Simulation summary

formula	space group	case	theory	remark	result	measured
Ag2 Au1 N1 Te4	#113	-	r2SCAN+SOC	-	V/N 26.9 Å³/atom	-
intermetallic Mg2PtAg2Pd	#6	-	r2SCAN	-	N(E) within ~0.4 eV of E_F 0.290 states/eV per atom; energy relative to the composition-weighted average of Mg2PtPd3 and Mg2PtAg3 in their Cmmm forms -18.98 meV/atom	-
D022 NbAl3	I4/mmm	(100) surface, 7.6 Å film	r2SCAN	-	N(E) within ~0.2 eV of E_F 0.548 states/eV per atom	-
1T-platinum disulfide	#164	Fe dopant on a Pt site, 5.56% Fe	r2SCAN+rVV10	-	a 3.553 Å; c lattice constant 4.977 Å; mean distance between the dopant and its 6 nearest neighbours 2.308 Å; relative change in volume per atom -2.880 %	-
ruthenium aluminum boride Ru4Al3B2	#123	-	MS-PBEl	-	N(E) within ~0.4 eV of E_F 0.257 states/eV per atom	-
Mg3Ga2O6	R3m	neutral Mg vacancy (site 1 of 3), 33-atom cell, from the pure elements	HSE06	doubtful: it includes the strain energy of another functional's geometry	formation enthalpy 9.85 eV	-
KLaS2	R-3m	Y substituting for La, 1 in 7	evGW@r2SCAN	-	calculated largest energy gap near the Fermi level 5.202 eV; calculated HOMO-LUMO energy gap ΔE_HL 5.202 eV	KLaS2 (R-3m): optical gap 3.82 eV (at room temperature, from the photoluminescence excitation spectrum, on a lightly Eu-doped single crystal)
VPdTe4	-	Cr substituting for V in a sheet, 1 in 6	SevenNet-0 (machine-learned potential)	-	ΔE_sub 0.45 eV	-
AgGaTe2	P21/c	-	HISS+SOC	-	calculated bandgap 1.43 eV	AgGaTe2 (chalcopyrite, I-42d): band gap 1.31 eV (300 K, direct)
Cd8 O3 S2 Se1 Te2	#25	-	SevenNet-0 (machine-learned potential)	doubtful: it relaxed to a cell whose proportions differ from the given one's by over 8%	V/N 25.0 Å³/atom	-
(11-20)-oriented K1 O6 Ru1 Te1 surface	#149	7.8 Å film	r2SCAN	not the ground state	CBM depth below vacuum 6.02 eV	-
yttrium rhodium silicide Y3RhSi3	#2	Ge dopant on a Si site (next to 1 Rh, 1 Si and 7 Y), 1 in 12	r2SCAN	-	N(E) within ~0.4 eV of E_F 0.543 states/eV per atom	-
zinc-blende gallium phosphide	#216	Se dopant on a Ga site, 12.5% Se	HSE12	doubtful	net μ_spin per cell 0.250 μ_B; largest on-site spin moment 0.023 μ_B	-
(100)-oriented intermetallic Sc2Ru3In surface	#65	8.8 Å film	PET-OMAD-S (machine-learned potential)	-	specific surface energy 1.95 J/m2	-
As1 Ga1 In1 P1	#3	Cd dopant on an In site (site 1 of 2), 1 in 6	PBEsol	-	ΔE_sub 0.81 eV	-
cesium potassium hydride Cs4KH5	#166	(11-20) surface, 6.5 Å film	GAM	-	calculated minimum direct energy gap 1.847 eV	-
Ba8Au2P	C2/m	-	PBEsol	-	V/N 46.6 Å³/atom	-
sodium lithium iodide Na4LiI5	#71	-	PBEsol	-	aggregate shear-wave velocity V_S 1.597 km s⁻¹; Debye characteristic temperature from elastic data 167.6 K	-
C2 Hf1 N2 Ti3	#47	O dopant on a N site (next to 2 Hf and 4 Ti), 25% O	r2SCAN	-	N(E) within ~0.4 eV of E_F 0.274 states/eV per atom	-
cubic BaSnO3	Pm-3m	Lu substituting for Sn, 1 in 8	MACE-MPA-0 (machine-learned potential)	-	ΔE_sub -4.16 eV	-
hafnium zirconium niobium nitride Hf3Zr3NbN7	#8	-	r2SCAN	-	N(E) within ~0.4 eV of E_F 0.318 states/eV per atom	-
titanium selenide Ti3Se5	#2	neutral Ti monovacancy (site 4 of 4), 32-atom cell	r2SCAN+SOC	-	N(E) within ~0.4 eV of E_F 0.491 states/eV per atom	-
titanium tantalum nitride Ti5TaN6	#12	-	SevenNet-l3i5 (machine-learned potential)	-	lowest ω_opt(Γ) (< 0 if imaginary) 104.5 cm^-1	-
Sc8Fe2InGa5	I4/mmm	-	PBEsol	-	N(E) within ~0.4 eV of E_F 0.519 states/eV per atom; Voigt–Reuss–Hill shear modulus 52.49 GPa; E_VRH 132.7 GPa; maximum zone-centre vibrational frequency of the computational cell 313.0 cm^-1; energy relative to the composition-weighted average of Sc4FeGa3 and Sc4FeIn3 in their P4/mmm forms 7.550 meV/atom; VRH Poisson's ratio 0.264	-